DFT results

Q: What does DFT (PBE) give for Al3P2As [P3m1]?
A: The ε_s is 11.

Q: What does DFT (PBEsol) give for NaCl-type LiI?
A: The ε_s is 14.
In the lab, it shows a static permittivity of 16.85.

Q: What does DFT (PBEsol) give for Al₂ScN₃ [P6₃mc] (+1.12% shear, axes [11̄00] and [112̄0])?
A: The ε_s is 11.

Q: What does DFT (PBE) give for wurtzite AlN [P63mc] (-4.5% uniaxial strain along [11-20])?
A: The ε_s is 9.
In experiments on unstrained AlN (P63mc), the static permittivity is 9 (approximate).

Task: estimate the DFT (PBEsol) result for AlYN₂ [R3̄m].
Answer: ε_s 34

Task: estimate the DFT-LDA result for ZrCaO₃ [P3m1] ((0001) biaxial strain, ε_∥ = +2%, ε_⊥ = 0).
Answer: ε_s 21
Experimentally, unstrained ZrCaO3 (Pnma) has a static permittivity of 28 (ceramic, 293 K, at 5 GHz).

Task: estimate the DFT (PBEsol) result for NaI [Fm3̄m] ((110) plane strained biaxially by +1.6%).
Answer: ε_s 8
As measured, unstrained NaI (NaCl structure, Fm-3m) has a static permittivity of 7.28 (288 K, at 1 MHz).

Q: What does DFT (PBEsol) give for GaB₂N₂P [P3m1] (remark: doubtful)?
A: The ε_s is 11.

Q: What does DFT (r2SCAN) give for PbSi₅N₈ [R3̄m]?
A: The ε_s is 16.

Task: estimate the DFT (PBEsol) result for InLiO₂ [I4₁/amd] ((001) plane strained biaxially by -2.4%).
Answer: ε_s 20

Task: estimate the DFT (PBEsol) result for GaAl2PAs2 [P3m1] (+2% biaxial strain in the (0001) plane, other dimensions held) (remark: doubtful).
Answer: ε_s 13

Q: What does DFT (PBEsol) give for SnSiO₄ [Cmmm]?
A: The ε_s is 13.

Task: estimate the DFT (PBEsol) result for zinc-blende SiGe [F-43m] (-1.6% biaxial strain in the (001) plane).
Answer: ε_s 15

Task: estimate the DFT (PBEsol) result for Hf3Ge3N8 [Imm2] (remark: doubtful).
Answer: ε_s 30

Task: estimate the DFT (r2SCAN) result for Al₄GaP₄As [R3m] (at 6 gigapascals).
Answer: ε_s 10

Q: What does DFT (PBE) give for cubic ZnTe ((001) plane strained biaxially by -0.5%) (remark: doubtful)?
A: The ε_s is 12.
Experimentally, unstrained ZnTe (zincblende, F-43m) has a static permittivity of 10.4.

Task: estimate the DFT (PBEsol) result for Al₆P₅As [P3m1].
Answer: ε_s 11

Task: estimate the DFT (PBE) result for vacancy-ordered double perovskite Cs2SnCl6 [Fm-3m] (-2% biaxial strain in the (001) plane).
Answer: ε_s 6

Task: estimate the DFT (PBE) result for AgYCs₂F₆ [Fm3̄m] ((110) plane strained biaxially by +1.5%).
Answer: ε_s 15

Task: estimate the DFT (PBEsol) result for Na₃AsS₃ [R3c].
Answer: ε_s 12

Q: What does DFT (PBEsol) give for CdMgTe2 [P3m1] (+1.6% biaxial strain in the (0001) plane, other dimensions held) (remark: doubtful)?
A: The ε_s is 10.

Task: estimate the DFT (PBEsol) result for Al6P5N [P31m] (+2.4% biaxial strain in the (0001) plane).
Answer: ε_s 12

Task: estimate the DFT (PBE) result for WMgSr₂O₆ [I4/m] ((001) plane strained biaxially by -1%).
Answer: ε_s 22

Task: estimate the DFT (PBEsol) result for ZnMgO₂ [P4̄m2].
Answer: ε_s 7

Q: What does DFT (PBE) give for SnGeSi2O8 [P2/m] (+2% uniaxial strain along [010])?
A: The ε_s is 14.

Q: What does PBE+D3(BJ) give for AlInO₃ [R3m] (remark: doubtful)?
A: The ε_s is 19.

Q: What does DFT (r2SCAN) give for anti-CdCl2-type Cs₂O [R3̄m] ((0001) biaxial strain, ε_∥ = +2.4%, ε_⊥ = 0)?
A: The ε_s is 12.

Q: What does DFT (r2SCAN) give for hexagonal La2O3 [P-3m1]?
A: The ε_s is 26.
Experimentally, it has a static permittivity of 30 (approximate).

Task: estimate the DFT (PBEsol) result for SnHfGe₂O₈ [Cmm2] ((001) plane strained biaxially by +2.25%).
Answer: ε_s 21

Task: estimate the DFT (PBE) result for zinc blende AlAs (at 6 gigapascals).
Answer: ε_s 11
In the lab, AlAs (zincblende, F-43m) at ambient pressure shows a static permittivity of 10.1 (300 K).

Task: estimate the DFT (PBEsol) result for zinc blende AlSb.
Answer: ε_s 13
When it is measured, the static permittivity is 12.04.

Q: What does DFT (r2SCAN) give for Na3OCl [Pm-3m] (-2% biaxial strain in the (001) plane)?
A: The ε_s is 13.